Simulation summary

Calculations on WC-type zirconium monotelluride (+2.4% (101̄0) biaxial strain) with mBEEF yield a computed bandgap of 0.00 eV. With PET-OMat-S (machine-learned potential), we obtain for VRh in P2/m a cell volume per atom of 13.7 Å^3/atom. When VRh (P4/mmm) is measured, the volume is 13.58 Å³/atom (diffraction).